DFT results

compound & symmetry & case & expt. & method & remark & result \\
\hline
NbSbBr & P3m1 & - & - & rev-vdW-DF2 & - & mean atomic volume 24.5 A^3/atom \\
calcium osmium selenide (CaOsSe₃) & I4/mcm & - & - & DFT-LDA & - & average DOS within approximately ±0.2 eV of the Fermi level 0.650 states/eV per atom \\
ordered Zr₀.₅Ti₀.₅SeTe & - & ultrathin sheet, both in-plane lattice constants changed by +0.75% & - & PET-MAD-S 1.6 (machine-learned potential) & - & E_strained − E_unstrained 1.006 meV atom⁻¹; avg. in-plane σ_2D (tension > 0) 0.512 N/m \\
Mn₂P₂O₇ & C2/m & starting from the C2 structure & - & DFT (PBEsol) & not the ground state & largest atomic spin magnetic moment 4.483 Bohr magnetons \\
Sr2TiMnO6 & P4/mmm & - & - & DFT (PBE) & not the ground state & largest atomic spin magnetic moment 2.438 Bohr magnetons \\
ordered W₀.₅Mo₀.₅Se₂ & - & ultrathin sheet, uniaxially strained by +1.6% along a shortest lattice vector & - & DFT (PBEsol) & - & a-axis length 3.324 Å; b lattice parameter 5.648 Å; average nearest-neighbor distance 2.517 Å; thickness excluding van der Waals radii 3.324 Å; d_min(W–first shell) 2.515 Å; largest W–ligand distance in the first coordination shell 2.531 Å \\
Y-Nb-Co-Au compound YNbCoAu & Amm2 & +0.75% uniaxial strain parallel to [001] & - & SevenNet-l3i5 (machine-learned potential) & - & E_strained − E_unstrained 0.087 meV atom⁻¹; uniaxial stress (+ tensile, − compressive) 0.187 GPa \\
hafnium tungsten tantalum silicide (HfWTa₂Si₄) & Pm & - & - & PET-OMat-S (machine-learned potential) & - & incompressibility 195 GPa \\
Ga2AlN3 & P3m1 & +2.4% uniaxial strain along [11-20] & - & DFT-LDA & - & electron effective mass 0.23 m0 \\
BaTiIr6Si4 & P6/mmm & - & - & PET-OMAD-S (machine-learned potential) & - & formation energy -0.55 eV atom⁻¹ \\
MoHf₂CN₂ & Imm2 & - & - & DFT (PBE) & - & density 11.89 g/cm3; average nearest-neighbor distance 2.205 Å; a-axis length 3.179 Å; b lattice parameter 4.503 Å; unit-cell parameter c 9.618 Å; mean bond length between the Mo site and its 6 nearest neighbours 2.277 Å \\
ordered W₀.₅Mo₀.₅Te₂ & P3̄m1 & - & - & rVV10 & - & density 8.222 g/cm3; average nearest-neighbor distance 2.767 Å; a-axis length 3.598 Å; unit-cell parameter c 28.48 Å; mean bond length between the Te site and its 3 nearest neighbours 2.767 Å \\
platinum palladium selenide (PtPdSe₄) & P2₁/c & (001) biaxial strain, ε = +3% & - & rev-vdW-DF2 & - & largest Se–ligand distance in the first coordination shell 2.532 Å; lattice strain Δd/d_0 of the (001) planes -10.02 % \\
LiNiAl2 & Fm-3m & - & - & DFT-LDA & - & average DOS within approximately ±0.2 eV of the Fermi level 0.242 states/eV per atom; Fermi velocity averaged over the Fermi surface 9.383 10⁵ m/s \\
niobium chloride (NbCl₅) & Cmcm & - & NbCl5 (C2/m): volume = 26.79 Å³/atom (diffraction) & r2SCAN+D3(BJ)-ATM & - & mean atomic volume 25.9 A^3/atom \\
TaNiSi & F-43m & - & - & AM05 & - & average DOS within approximately ±0.2 eV of the Fermi level 0.720 states/eV per atom; Fermi velocity averaged over the Fermi surface 3.881 10⁵ m/s; Hill-averaged shear modulus G_H 81.66 GPa; E_VRH 216.6 GPa; elastic stiffness coefficient c11 314.7 GPa; elastic stiffness coefficient c12 153.6 GPa \\